DFT results

We ran r2SCAN+D3(BJ) on a substitutional arsenic impurity at the tellurium site in Cu2Al2S3Te (C2) (1-in-4 replacement) and found that its substitution energy E_sub is 0.78 eV. We ran HSE06 on a substitutional germanium impurity at the aluminum site in MgInAlSe4 (I-4) (1-in-8 replacement) and found that its calculated max. energy gap near E_F is 1.749 eV, its calculated occupied-unoccupied gap is 0.652 eV, its total magnetic moment per cell is 1 μ_B and its maximum atom-resolved spin moment is 0.152 μ_B. When Cd3Hg2ZnTe6 (P1) is calculated with MS1, the calculated max. energy gap near E_F is 0.371 eV and the calculated occupied-unoccupied gap is 0.371 eV. We ran PBEsol on a (10-10) thin film of TiTaAl (~8 Å thick, outermost Al replaced by In) and found that its mean NN distance is 2.632 angstrom, its thickness excluding van der Waals radii is 7.097 angstrom and its first-neighbor distance from a substitutional site to the film's host atoms is 2.729 angstrom. We ran HSE12 on a (10-10)-oriented surface of magnesium nitride (P63/mmc) (12.0 Å thick layer) and found that its ionization potential is 4.10 eV. When neutral hydrogen at an interstitial site in CaAu6Zn6 (P6/mmm) (calculated in a cell of 39 atoms) is calculated with r²SCAN, the average DOS within approximately ±0.4 eV of the Fermi level is 0.297 states/eV per atom. We ran BLYP on InGa3AlSb5 (Cm) (remark: doubtful: it includes the strain energy of another functional's geometry) and found that its formation energy is -0.21 eV atom⁻¹. We ran r2SCAN+rVV10 on a substitutional iron impurity at the nickel site in Ni2As (Fm-3m) (1-in-16 replacement) and found that its substitution energy E_sub is 0.38 eV. We ran HSE06 on a (100)-oriented surface of RbNaS (P4/nmm) (9.3 Å thick layer) and found that its calculated E_gap is 2.69 eV. When a neutral zinc vacancy defect in CaZnSn (F-43m) (24-atom simulation cell, with respect to the elemental phases) is calculated with r2SCAN+SOC, the ΔE_f is 0.48 eV. We ran PBEsol on ZrTi3V8N4 (I4mm) and found that its formation energy is -0.97 eV atom⁻¹. We ran rMS-RPBEl on a substitutional beryllium impurity at the nickel site in CaF2-type nickel disilicide (1-in-8 replacement) and found that its average DOS within approximately ±0.4 eV of the Fermi level is 0.282 states/eV per atom. When a (11-20)-oriented surface of Cu2SnP2 (P-3m1) (5.7 Å thick layer) is calculated with HSE06 (remark: doubtful: it includes the strain energy of another functional's geometry), the γ_surf is 0.79 J m-2. We ran PET-OMat-S (machine-learned potential) on Nb3Ge2 (P4/mbm) and found that its Hill-averaged shear modulus G_H is 62.61 GPa, its polycrystalline Young's modulus (Hill) is 167.7 GPa, its C11 is 226.2 GPa, its C12 is 182.6 GPa, its C13 is 127.1 GPa and its C33 is 243.7 GPa. We ran r2SCAN+D3(BJ)-ATM on a (001)-oriented surface of Rh4InSe8 (F-43m) (15.8 Å thick layer) and found that its calculated E_gap is 0.00 eV. We ran r2SCAN+SOC on a (10-10)-oriented surface of Pd2Ag7 (P-31m) (12.8 Å thick layer) (remark: doubtful: it includes the strain energy of another functional's geometry) and found that its γ_surf is 1.27 J m-2. When a neutral Rb vacancy (6-fold site) in Rb4MnBr6 (R-3c) (44-atom cell, from the pure elements) is calculated with PET-OMat-S (machine-learned potential), the ΔE_f is 2.85 eV. We ran r²SCAN on the (010) surface of K2AuCoO4 (Amm2) (8.8 Å film) and found that its ionization potential is 3.24 eV. When a (010)-oriented surface of Ca2AlSi (Amm2) (19.9 Å thick layer) is calculated with PET-OMat-S (machine-learned potential), the γ_surf is 0.75 J m-2. We ran HSE06 on Mg4PtSi2 (R-3m) and found that its calculated E_gap is 0.00 eV. When Mg2Hg2SeS3 (Pm) is calculated with PBEsol, the electron effective mass m* is 0.13 m_e. When a neutral gallium-on-arsenic antisite defect in Ga4N2PAs (Pm) (calculated in a cell of 32 atoms) is calculated with BEEF-vdW, the average DOS within approximately ±0.4 eV of the Fermi level is 0.105 states/eV per atom. We ran AM05 on a (110)-oriented surface of Nb3Ni2 (I4/mmm) (4.5 Å thick layer) and found that its workfunction is 4.00 eV. We ran HSE06 on LiCu2SbSe4 (I-42m) and found that its calculated occupied-unoccupied gap is 0.938 eV. When a neutral strontium-on-lithium antisite defect in Li2BaSrSb2 (P-3m1) (24-atom simulation cell, with respect to the elemental phases) is calculated with PET-OMat-S (machine-learned potential), the ΔE_f is 1.02 eV. When KCeSiS4 (P21) is calculated with PBEsol, the a is 6.443 angstrom, the lattice parameter b is 6.545 angstrom, the unit-cell parameter c is 8.660 angstrom and the ∠(a, c) of the conventional cell is 107.6 deg. Measurements on it find a = 6.52, b = 6.598, c = 8.692 Å (powder diffraction, on the paper's own axes). When a (110) thin film of MgMnRhPt (~9 Å thick, outermost Mg replaced by Zn) is calculated with HSE06, the workfunction is 4.56 eV. When NbCrTe5 (P21/m) is calculated with PBEsol+DMFT, the largest persistent d-electron local moment in the paramagnet is 3.229 μ_B and the maximum instantaneous local moment of a d shell is 3.462 μ_B. When a (110)-oriented surface of Pt2AuZn3 (P4/mmm) (6.0 Å thick layer) is calculated with HSE06, the calculated E_gap is 0.00 eV. When a sheet of In4Se3S is calculated with PBEsol, the formation energy is -0.49 eV atom⁻¹. When a neutral selenium vacancy defect (4-fold site) in Cr3Se4 (P-1) (calculated in a cell of 28 atoms) is calculated with MS0, the average DOS within approximately ±0.4 eV of the Fermi level is 0.307 states/eV per atom, the total magnetic moment per cell is 0.021 μ_B and the maximum atom-resolved spin moment is 3.457 μ_B. We ran r²SCAN on a (110)-oriented surface of Ta4WC5 (I4/mmm) (8.8 Å thick layer) and found that its γ_surf is 1.56 J m-2.